DFT results

| Compound | Symmetry | System | Theory | Remark | Result | observed |
|---|---|---|---|---|---|---|
| ordered Sn0.2Si0.8C | P3m1, No. 156 | (0001) biaxial strain, ε = -0.75% | HSE06@PBE | - | calculated direct gap Eg,dir 3.378 eV | - |
| WTi3O8 | C2/m, No. 12 | (010) biaxial strain, ε = +1.5% | DFT-LDA | doubtful | mean atomic volume 10.5 Å³/atom | - |
| SiO2 | P6422, No. 181 | (0001) biaxial strain, ε = +3% | rigid-ion Morse (force field) | - | mean atomic volume 14.2 Å³/atom | unstrained SiO2 (P6222): volume = 13.23 Å³/atom (diffraction) |
| ordered W0.25Mo0.75 | Cmmm, No. 65 | -1.5% axial strain in the [010] direction | PET-OMAD-S (machine-learned potential) | without LO-TO splitting | ω_max(Γ) 253 cm-1 | - |
| NbMoPt6 | P-6m2, No. 187 | +1% axial strain in the [0001] direction | PET-OMat-S (machine-learned potential) | - | mean atomic volume 15.8 Å³/atom | - |
| WB4 | Immm, No. 71 | (001) biaxial strain, ε = +0.75% | MACE-MPA-0 (machine-learned potential) | - | mean atomic volume 8.7 Å³/atom | unstrained WB4 (P63/mmc): volume = 7.42 Å³/atom (diffraction) |
| LiFe6Ge3Si | R3m, No. 160 | -3.6% axial strain in the [0001] direction | PW91 | - | near-Fermi-level density of states (DOS, window half-width ≈ 0.4 eV) 0.777 states/eV per atom; spin polarization near the Fermi level -52.52 %; maximum spin magnetic moment on a single atom 1.617 μ_B | - |
| Ge2ScGaTe5 | P3m1, No. 156 | - | DFT (PBEsol) | doubtful: it includes the strain energy of another functional's geometry | formation energy per atom -0.44 eV atom⁻¹ | - |
| Si5C3Ge2 | R3m, No. 160 | under 2.5 GPa pressure | DFT (PBEsol) | - | a 3.026 Å; c 50.13 Å; density 4.032 g/cm^3; nearest-neighbor distance averaged over all atoms 2.071 Å; minimum distance from Ge to its nearest neighbors 2.439 Å; longest Ge–neighbour distance in the first coordination sphere 3.026 Å | - |
| SnSi2 | I-4m2, No. 119 | (110) biaxial strain, ε = +1.6% | DFT (PBEsol) | - | energy difference ΔE with respect to the unstrained lattice 4.507 meV/atom; half-trace of the in-plane stress tensor (compression negative) 1.821 GPa | - |
| Bi2P2Se3 | R-3m, No. 166 | - | r2SCAN meta-GGA | doubtful: it includes the strain energy of another functional's geometry | formation energy per atom 0.19 eV atom⁻¹ | - |
| CdSnTe2 | Cmmm, No. 65 | +1.5% shear deformation between [010] and [001] | DFT (PBE) | - | nearest-neighbor distance averaged over all atoms 3.082 Å; minimum distance from Cd to its nearest neighbors 3.038 Å; longest Cd–neighbour distance in the first coordination sphere 3.125 Å | - |